- Cs2SnHgBr6 (space group R-3): PBEsol (remark: doubtful: the smearing may have much effect on the result; without LO-TO splitting) top zone-centre optical mode 131 cm-1
- tiemannite (HgSe): r2SCAN (remark: without LO-TO splitting) top zone-centre optical mode 115 cm-1 [lab value: highest zone-centre phonon = 132 cm⁻¹ (far-infrared reflectivity)]
- LuScTe2BrCl (space group #25), under biaxial strain of +3% in the (001) plane: rVV10 (remark: without LO-TO splitting) top zone-centre optical mode 245 cm-1
- AlB2N3 (space group #186), P = 12 GPa: PBEsol (remark: without LO-TO splitting) top zone-centre optical mode 1278 cm-1
- YGa6AlN8 (space group P-42m): GFN1-xTB (tight binding) (remark: without LO-TO splitting) top zone-centre optical mode 559 cm-1
- BaHN (space group I4mm): PET-OMAD-S (machine-learned potential) (remark: without LO-TO splitting) top zone-centre optical mode 3170 cm-1
- YAg2 (space group #139): PBEsol (remark: without LO-TO splitting) top zone-centre optical mode 175 cm-1
- Li5CuO4 (space group C2/m), -1.5% biaxial strain in the (100) plane, other dimensions held: MACE-MPA-0 (machine-learned potential) (remark: without LO-TO splitting) top zone-centre optical mode 609 cm-1
- TaCo2Sb2 (space group #164): r2SCAN (remark: without LO-TO splitting) top zone-centre optical mode 250 cm-1
- Li2HfCl6 (space group R-3): HSE06+D3 (remark: without LO-TO splitting) top zone-centre optical mode 334 cm-1
- Li2O (space group P42/mnm), +3% biaxial strain in the (001) plane: PBEsol (remark: without LO-TO splitting) top zone-centre optical mode 655 cm-1 [lab value: unstrained Li2O (antifluorite, Fm-3m): highest zone-centre phonon = 520 cm⁻¹ (powder, Raman spectroscopy)]
- NaLa2AgTe4 (space group P2/m): r2SCAN (remark: without LO-TO splitting) top zone-centre optical mode 162 cm-1